Simulation summary

[DFT (PBEsol)] ZrGeO4 (Cmmm): formation energy = -2.6 eV/atom
[PET-OMat-S (machine-learned potential)] Cu5Ge (R32): formation energy = 0.0 eV/atom
[RPA@r2SCAN] InB3N3As (P3m1): formation energy = 0.0 eV/atom
[DFT (PBEsol)] VMoSi2 (Pmm2): formation energy = -0.3 eV/atom
[HSE06 hybrid DFT] CaAuZn2Sn (I4mm) (remark: doubtful: it includes the strain energy of another functional's geometry): formation energy = -0.4 eV/atom
[HSE06 hybrid DFT] In2AlP2Bi (P-3m1) (remark: doubtful: it includes the strain energy of another functional's geometry): formation energy = -0.1 eV/atom
[PET-OMat-S (machine-learned potential)] Ca2Cu2In (Immm): formation energy = -0.3 eV/atom
[DFT (PBEsol)] K2UO4 (I4/mmm): formation energy = -2.7 eV/atom; vs experimental value: formation enthalpy = -1921 kJ/mol (298.15 K, National Bureau of Standards evaluation of thermochemical measurements)
[DFT (PBEsol)] ZrPtCu2 (Cmcm): formation energy = -0.5 eV/atom
[BLYP] LaHf2CoIr (Cmcm) (remark: doubtful: it includes the strain energy of another functional's geometry): formation energy = -0.7 eV/atom
[DFT (PBEsol)] Zn4Hf3SnO12 (P-1): formation energy = -2.3 eV/atom
[optB88-vdW] K2Li2SSe (P4mm): formation energy = -1.4 eV/atom
[GAM] KAg2PO3S (Cm) (remark: doubtful: it includes the strain energy of another functional's geometry): formation energy = -1.2 eV/atom
[optB86b-vdW] Pb4Se2TeS (Cm) (remark: doubtful: it includes the strain energy of another functional's geometry): formation energy = -0.5 eV/atom
[WC] TiTaNbIr (F-43m): formation energy = -0.5 eV/atom
[r2SCAN meta-GGA] W3Ru (Pm-3m): formation energy = 0.3 eV/atom
[DFT (PBEsol)] Ga2SSe2 (Imm2): formation energy = -0.6 eV/atom
[r2SCAN+D3(BJ)] Ca3S2Se (Immm) (remark: doubtful: it includes the strain energy of another functional's geometry): formation energy = -2.5 eV/atom
[DFT-LDA] La5SbP4 (Immm) (remark: doubtful: it includes the strain energy of another functional's geometry): formation energy = -1.5 eV/atom
[DFT (PBEsol)] Ti3Mo2Zn (P4/mmm): formation energy = -0.2 eV/atom
[r2SCAN+SOC] ScGeSbTe4 (R3m) (remark: doubtful: it includes the strain energy of another functional's geometry): formation energy = -0.5 eV/atom
[DFT (PBEsol)] Cd4MgSeTe4 (I-4m2): formation energy = -0.5 eV/atom
[AM05] TiRu2 (Fd-3m): formation energy = -0.1 eV/atom
[HSE06 hybrid DFT] SrRu2GeP (I4mm): formation energy = -0.9 eV/atom